Calculated properties

Calculations on CSi9 (No. 44) with GFN1-xTB (tight binding) yield a cell volume per atom of 19.4 A^3/atom.
Calculations on Ni2AlGe (No. 225) (in the Ni2MnGe lattice) with DFT-PBE yield a net spin moment of 0.00 μB per atom.
With DFT-PBEsol, we obtain for rock-salt titanium mononitride (No. 225) ((001) plane strained biaxially by +1.5%) (remark: without LO-TO splitting) a highest optical phonon frequency at Γ of 552 1/cm.
With DFT-PBEsol, we obtain for PZT 50/50 (No. 99) a static εr of 130.3. Measurements on PbZr0.5Ti0.5O3 (tetragonal perovskite, mainly c-axis oriented, slight rhombohedral content, P4mm) find a static permittivity of 250 (film, along c, 300 K, LCR meter).